Q: What does PBE+D3(BJ) give for In2TeSe [R3m]?
A: The min. optical phonon freq. at Γ (imag. as negative) is 35.40 cm-1.

Task: estimate the PBEsol result for silver(I) phosphide [Pmm2, No. 25].
Answer: min. optical phonon freq. at Γ (imag. as negative) 17.37 cm-1

Task: estimate the PET-OMat-S (machine-learned potential) result for hexagonal barium cobaltate (under biaxial strain of +1% in the (0001) plane).
Answer: energy relative to the unstrained structure 1.633 meV/atom and average in-plane stress (σ_xx + σ_yy)/2 (tensile > 0) 2.022 GPa

Task: estimate the PBEsol result for Sr2ZrTiO6 [P4mm] (on the lattice of Ba2ZrTiO6).
Answer: min. optical phonon freq. at Γ (imag. as negative) 69.74 cm-1, ε_∞ (isotropic average) 4.964, polarization-averaged long-wavelength refractive index 2.228 and linear birefringence (e-ray index minus o-ray index) -0.088

Task: estimate the PBEsol result for AuAlSe2 [P-3m1, No. 164].
Answer: min. optical phonon freq. at Γ (imag. as negative) 25.13 cm-1

Task: estimate the PBE+D3(BJ) result for CuAsBr4 [C2/m] (remark: without LO-TO splitting).
Answer: top zone-centre optical mode 222 cm-1

Task: estimate the PBEsol result for rock salt molybdenum mononitride.
Answer: average DOS within approximately ±0.2 eV of the Fermi level 0.802 states/eV per atom and average v_F 6.406 10⁵ m/s

Q: What does MACE-MPA-0 (machine-learned potential) give for MnSbO3 [R3m, No. 160]?
A: The volume per atom is 13.3 Å³ per atom.

Task: estimate the GW (G0W0 from PBE) result for Ga3AlN4 [P3m1, No. 156] (under biaxial strain of +2% in the (0001) plane).
Answer: calculated minimum vertical band gap 3.328 eV
When Ga3AlN4 (alloy, P63mc) is measured, the band gap is 3.95 eV (film, 106 nm, 300 K, spectroscopic ellipsometry).

Task: estimate the LAK result for ScGa2BN4 [Pm, No. 6].
Answer: direction-averaged hole mass m_h (harmonic mean) 0.476 mₑ

Task: estimate the PBE+D3(BJ) result for InSbSeTe2 [C2/m, No. 12] (in the unit cell of BiSbSeTe2).
Answer: average DOS within approximately ±0.2 eV of the Fermi level 0.265 states/eV per atom

Q: What does LDA give for Sn3Si5 [Cmm2, No. 35] (uniaxial strain ∥ [100]: +2%)?
A: The energy relative to the unstrained structure is 3.220 meV/atom and the axial stress under uniaxial loading (tensile positive) is 2.138 GPa.

Q: What does PBE give for Tb2NiB10 [Pbam, No. 55]?
A: The formation energy is -0.52 eV/atom.

Q: What does HSE06 give for SnPtS4 [P2/m, No. 10]?
A: The calculated minimum vertical band gap is 2.281 eV.

Q: What does HSE06@PBE give for Mg2Pb4S5Se [P3m1, No. 156]?
A: The calculated minimum vertical band gap is 2.220 eV.

Q: What does MS2 give for SnGe3Te4 [Cm, No. 8] (under biaxial strain of -1% in the (001) plane)?
A: The direction-averaged hole mass m_h (harmonic mean) is 0.182 mₑ.